Calculated properties

GGA-PBE predicts that the indium gallium aluminum antimonide InGa$_4$AlSb$_6$ [Cm] ((001)-plane biaxial strain: +1.5%) has a volume of 32 Å³/atom.
r2SCAN+rVV10 predicts that the indium gallium sulfide InGaS$_2$ [P$\bar{6}$m2] ((0001)-plane biaxial strain: +4.5%) has a volume of 25 Å³/atom.
GGA-PBEsol predicts that TiVSi4 [F222] (at 3 GPa) has a volume of 13 Å³/atom.
PET-OMAD-S (machine-learned potential) predicts that Ru$_2$NiGe$_2$Si [P3m1] (at 3 GPa) has a volume of 13 Å³/atom.
PET-MAD-S 1.6 (machine-learned potential) predicts that the hafnium tungsten oxide HfWO$_4$ [Pc] has a volume of 11 Å³/atom.
GGA-PBE predicts that Al$_4$As$_3$Sb [Amm2] has a volume of 25 Å³/atom.
GGA-PBEsol predicts that aluminum tantalate [P1] (Cm-type order, 62% pairs of dissimilar atoms) has a volume of 12 Å³/atom. In the lab, AlTaO4 (C2/m) shows a volume of 11.73 Å³/atom (diffraction).
GGA-PBEsol gives cubic perovskite BiAlO$_3$ (initially R$\bar{3}$m) a volume of 11 Å³/atom.
rigid-ion Morse (force field) predicts that the barium strontium oxide BaSrO$_2$ [R$\bar{3}$m] ((0001)-plane biaxial strain: -4.5%) has a volume of 18 Å³/atom.
GGA-PBEsol predicts that NiIn2 [P-3m1] has a volume of 19 Å³/atom.
EAM (force field) predicts that Al [Fm-3m] (at 16 GPa) has a volume of 14 Å³/atom. When Al (Fm-3m) at ambient pressure is measured, the volume is 16.41 Å³/atom (diffraction).
r²SCAN predicts that In$_2$TeS [Fmmm] ((001)-plane biaxial strain: -1%) has a volume of 30 Å³/atom.
SevenNet-l3i5 (machine-learned potential) gives the zirconium platinum silicide ZrPt$_3$Si$_4$ [Pm] ((001)-plane biaxial strain: +3%) a volume of 17 Å³/atom.
GGA-PBEsol gives the lanthanum aluminum hydride LaAlH$_6$ [R$\bar{3}$m] a volume of 9 Å³/atom.
vdW-DF2 gives Ga$_4$PAs$_2$Sb [Amm2] a volume of 27 Å³/atom.
GGA-PBE predicts that BaFe2PAs [I4mm] (+3% biaxial strain in the (110) plane) has a volume of 20 Å³/atom.
rev-vdW-DF2 gives Sn$_3$GeO$_4$ [C2/m] (at 3 GPa) a volume of 16 Å³/atom.
r²SCAN predicts that Cd$_3$SSe$_2$ [R3] ((0001)-plane biaxial strain: +3%) has a volume of 29 Å³/atom.
PET-MAD-S 1.6 (machine-learned potential) gives the zinc silicide Zn$_2$Si [Fd$\bar{3}$m] a volume of 15 Å³/atom.
GGA-PBE gives Co$_6$BGe$_4$ [P6$_3$/mmc] a volume of 13 Å³/atom.
GGA-PBEsol gives AlV [P-6m2] a volume of 14 Å³/atom.
GGA-PBE gives K2TaSbO6 [Fm-3m] a volume of 13 Å³/atom.
GGA-PBEsol gives tungsten trisulfide [P6/mmm] (at 4 GPa) a volume of 26 Å³/atom.
GGA-PBE gives Pr2Mn3Sn5 [Ibam] a volume of 23 Å³/atom.
GGA-PBEsol gives Ga3AlN2Sb2 [Pmm2] a volume of 18 Å³/atom.
r²SCAN gives hexagonal-diamond germanium a volume of 23 Å³/atom. As measured, Ge (Fd-3m) has a volume of 22.64 Å³/atom (298 K, diffraction).
PET-OMAD-S (machine-learned potential) predicts that rock-salt CsCl [Fm-3m] (+2% uniaxial strain along [110]) has a volume of 41 Å³/atom. When unstrained CsCl (Fm-3m) is measured, the volume is 43.24 Å³/atom (diffraction).
r2SCAN+rVV10 gives tin disulfide [Fd$\bar{3}$m] a volume of 23 Å³/atom.
SevenNet-l3i5 (machine-learned potential) gives Ga$_4$AlAs$_3$Sb$_2$ [Cm] ((001)-plane biaxial strain: -0.8%) a volume of 26 Å³/atom.
MACE-MPA-0 (machine-learned potential) predicts that rhombohedral Al4C3 [R-3m] (+1.2% uniaxial strain along [1-100]) has a volume of 12 Å³/atom. In the lab, unstrained Al4C3 (R-3m) shows a volume of 11.42 Å³/atom (diffraction).
GGA-PBEsol gives Y2CoSn8 [P4/mmm] a volume of 25 Å³/atom.
PET-OMat-S (machine-learned potential) gives 3C-silicon carbide [F$\bar{4}$3m] a volume of 10 Å³/atom. In the lab, it shows a volume of 10.35 Å³/atom (diffraction).